Calculated properties

[r²SCAN] Pt6P in P4/mmm, #123: net moment = 0.00 μB/atom
[r²SCAN+U] strontiofluorite (SrF2): density = 4.30 g/cm³; vs experimental value: density 4.24 g/cm³ (theoretical full density)
[our DFT code (LDA)] Ir contact to As-passivated Si(110): log10 of the density of mid-gap states = 14.38 per eV and cm², work of separation = 1.87 J/m², pinning slope S = -0.019
[VASP (HSE06 on PBE+U geometries)] Ca-doped Ga21In15N36 layer with a thickness of 10 nm: level above the valence edge = 0.4753 eV, barrier to electron capture = 0.458 eV, log10 of the SRH lifetime = -4.24 s, internal quantum efficiency at 1000 A/cm² = 48.1 %
[r²SCAN+rVV10] BiSeBr in Pnma: density = 6.84 g/cm³, energy above competing phases = -23 meV/atom, cohesive energy = 2.88 eV/atom; vs experimental value: density 6.94 g/cm³ (298 K, X-ray)
[PBE] Th2GeS(1 1 0) surface in P4/nmm, #129: surface energy = 0.76 J/m2
[r²SCAN+rVV10] LaPoF in P63/mmc, (10-13) surface: surface energy = 0.74 J/m2
[HSE06] PbGeS2 in P21: theoretical least direct gap = 1.63 eV
[our DFT code (LDA)] H/Br-terminated Si(111) (H:Br = 2:1, ε = +0.8%): grafting energy = -0.264 eV per site, ionisation potential = 5.18 eV, electron affinity = 4.76 eV
[VASP (PBE, initial state)] dimerized surface with H3CO–Si–NH–Si(O)–Cl units: O 1s shift = -0.32 eV, Si 2p shift of the left atom = 0.54 eV, Si 2p shift of the right atom = 0.98 eV
[r²SCAN] Cd2(SO4)(OH)2 in C2/c: net moment = 0.00 μB/atom
[r²SCAN] ErTcSi in Pnma, #62: density = 9.18 g/cm³, energy above competing phases = 26 meV/atom, states at Fermi level = 0.41 per eV per atom
[QSGW] PbSbO2Br in I4mm, #107: theoretical band gap = 3.29 eV; vs experimental value: PbSbO2Br (alloy, I4/mmm): band gap 2.67 eV (UV/Vis diffuse reflectance)
[r²SCAN] Cs2SnO3 in Cmcm, #63: bulk modulus = 47 GPa
[r²SCAN] CaZnOSe in P63mc, #186: volume = 18.7 Å³/atom
[r²SCAN] Pd8P(1 1 0) surface in Cmmm, #65: work function = 4.73 eV
[HSE (25% exact exchange in Si, 33% in Ge)] 1200 °C-grown Si with 10^20.45/cm³ Ga doping: acceptor level = 0.0513 eV
[r²SCAN+rVV10] Ba2MgTeO6 in Fm-3m: hole self-trapping energy = 0.31 eV, depth of the self-trapped hole's level = 1.33 eV
[r²SCAN] Er2FeSi2 in C2/m, #12: energy of formation = -0.72 eV/atom
[the free ion's multiplets] PaTe3 in P21/m, #11: free f ion's effective moment at 300 K = 2.5 μB
[r²SCAN+rVV10] ZrW in Pm-3m: volume = 18.6 Å³/atom
[r²SCAN+rVV10] BaP in Fm-3m, #225: largest atomic moment = 0.73 μB, magnetisation = 0.16 T, size of the spin polarisation at Fermi level = 95 %, lead of parallel spins over the best other order = 6 meV per magnetic atom
[r²SCAN] K4CO4 in C2/c, #15: energy of formation = -1.52 eV/atom
[PBEsol] full-Heusler YPd2Bi, compare: mixture: band gap in PBEsol = 0.00 eV
[r²SCAN+D4] BOF in Pmn21, #31: volume = 8.7 Å³/atom
[r²SCAN] RhCu6Au in Immm, #71: net moment = 0.00 μB/atom
[PBE] Li2PtAl in F-43m, (110) surface: work function = 3.87 eV
[PBE] ThCr2Si2-type BaRh2As2 in I4/mmm: density = 7.55 g/cm³, energy above competing phases = -118 meV/atom, cohesive energy = 4.68 eV/atom, states at Fermi level = 0.70 per eV per atom
[r²SCAN] antifluorite Ir2P: density = 16.16 g/cm³, cohesive energy = 6.35 eV/atom, states at Fermi level = 0.254 per eV per atom; vs experimental value: density 16.163 g/cm³ (x-ray)
[VASP (PBEsol)] GaSb, doped with 10^19.82 cm⁻³ Zn, grown at 450 °C with anion share 0.7: log10 of the holes per cm³ = 19.82, log10 of the compensating charge per cm³ = 12.95, supersaturation = -0.424 eV
[r²SCAN] PuRh in Cmcm, #63: largest atomic moment = 4.61 μB, magnetisation = 0.00 T, size of the spin polarisation at Fermi level = 0.0 %, lead of parallel spins over the best other order = -8 meV per magnetic atom
[r²SCAN+U] NaVMoO6 in Cm, #8: volume = 12.9 Å³/atom